Computed values

According to HSE06@PBE, an atomically thin sheet of Hf$_{2}$N$_{2}$IBr (bilayer, parallel stacking, I over Hf) (remark: doubtful) has an ionization potential of 5.8 eV.

According to DFT (PBE), Mo2NiAg (Pmm2) has a volume of 15 Å³ per atom.

According to HSE06@PBE, an atomically thin sheet of InGaTe$_{2}$ (two monolayers stacked with a 180° twist, tellurium over hollow sites) (remark: doubtful) has an ionization potential of 5.2 eV.

According to PET-MAD-S 1.6 (machine-learned potential), SiGeC6 (P-4m2) (1 + 1 superlattice) has a bulk modulus of 284 GPa.

At the DFT-LDA level, FeCoNi (I4mm, No. 107) shows a net magnetic moment of 1.7 μB per atom. Experimentally, Fe0.333Co0.333Ni0.333 (alloy, Fm-3m) has a saturation moment per atom of 1.702 μB (5 K, SQUID magnetometry).

According to rev-vdW-DF2, a sheet of HgGeSe2 (two layers, parallel, Se over Se) has a binding energy of the two layers of 0.207 J/m².

At the DFT (PBE) level, Ti$_{2}$TaNbMo$_{4}$ (P2/m, No. 10) (superlattice, 1/1 stacking) shows a volume of 16 Å³ per atom.

At the Stillinger-Weber (force field) level, CdZnSSe (R3m, No. 160) shows a volume of 24 Å³ per atom.

At the MACE-MPA-0+D3(BJ) (machine-learned potential) level, WMoSe$_{2}$S$_{2}$ (P$\bar{6}$m2, No. 187) (superlattice, 2/2 stacking) shows a bulk modulus of 54 GPa.

According to DFT (PBE), a sheet of WTe2 has an ionization potential of 4.7 eV.

According to r²SCAN+SOC, Sr$_{2}$MgZnF$_{8}$ (P4/mmm, No. 123) (superlattice, 1/1 stacking) (remark: doubtful: it includes the strain energy of another functional's geometry) has a formation energy of -3.5 eV per atom.

According to r²SCAN+D4, an atomically thin sheet of InGaS$_{2}$ (remark: doubtful) has an ionization potential of 6.8 eV.